## GaO₃Sc [P6₃/mmc]
HSE06 hybrid DFT results
calculated widest gap near the Fermi level: 3.787 eV
calculated gap between filled and empty levels: 3.787 eV

## Al₂InN₄Sc [Pmm2]
HSE06 hybrid DFT results
calculated widest gap near the Fermi level: 2.897 eV
calculated gap between filled and empty levels: 2.897 eV

## Ga2Al3N5 [I-4m2]
HSE06 hybrid DFT results
calculated widest gap near the Fermi level: 4.274 eV
calculated gap between filled and empty levels: 4.274 eV
experimental value: Ga2Al3N5 (alloy, P63mc): band gap 5.0 eV (film, 10 K, band-edge photoluminescence peak)

## CuFeI₄ [C2]
DD-PBE0 results
calculated widest gap near the Fermi level: 1.294 eV
calculated gap between filled and empty levels: 1.294 eV
largest spin moment on one atom: 3.612 μB

## Mo4SSe2Te5 [Cm], Br substituting for Se (site 2 of 2), 1 in 4
r2SCAN+rVV10 results
calculated widest gap near the Fermi level: 0.608 eV
calculated gap between filled and empty levels: 0.000 eV

## Br₄I₂K₂Te [I4/m], neutral missing K atom, 36-atom supercell
sX-LDA results
calculated widest gap near the Fermi level: 1.953 eV
largest spin moment on one atom: 0.063 μB

## Ba₃O₆V [Cmc2₁]
HSEsol results
remark: doubtful: a hybrid seldom loses a moment, so this one has probably kept a false state from its start
calculated widest gap near the Fermi level: 3.612 eV
calculated gap between filled and empty levels: 0.000 eV
largest spin moment on one atom: 0.000 μB

## AsClSe [C2/m], neutral missing Se atom, 36-atom supercell
HSE06+D3(BJ) results
calculated widest gap near the Fermi level: 1.809 eV
calculated gap between filled and empty levels: 1.809 eV

## ordered Cd₀.₁₂₅Zn₀.₈₇₅S [Pm]
BLYP results
calculated widest gap near the Fermi level: 1.928 eV
calculated gap between filled and empty levels: 1.928 eV

## SrHfO3 [Pnma], Mn substituting for Hf, 1 in 8
HSE06 hybrid DFT results
calculated widest gap near the Fermi level: 3.237 eV
calculated gap between filled and empty levels: 3.237 eV
net spin moment of the cell: 3 μB
largest spin moment on one atom: 2.796 μB
experimental value: SrHfO3 (Pnma): band gap 6.1 eV (film, spectroscopic ellipsometry)

## kesterite CZTS, substitutional Sc on the Zn site, substitution level 1/4
HSE06 hybrid DFT results
calculated widest gap near the Fermi level: 1.185 eV
calculated gap between filled and empty levels: 0.000 eV

## ordered Sc₀.₅In₀.₅N [P1], neutral interstitial Cu, 24-atom supercell
r2SCAN meta-GGA results
calculated widest gap near the Fermi level: 1.690 eV
calculated gap between filled and empty levels: 0.000 eV